DFT results

Crystal  Symmetry  Method  Volume at room temperature from SCPH with an r2SCAN-corrected machine-learned potential [Å3/atom]  Anharmonicity score σ^A at room temperature from SCPH using an r2SCAN-corrected MLIP  experimental value
Ag2SeO4  Fddd  self-consistent phonons (a learned potential corrected by r2SCAN, on DFT's structure as the potential relaxed it when warm)  14.97  0.28  volume 14.60 Å³/atom (diffraction)
Sr4N2HBr  R-3m  self-consistent phonons (a learned potential corrected by r2SCAN, on DFT's structure as the potential relaxed it when warm)  22.56  0.26  -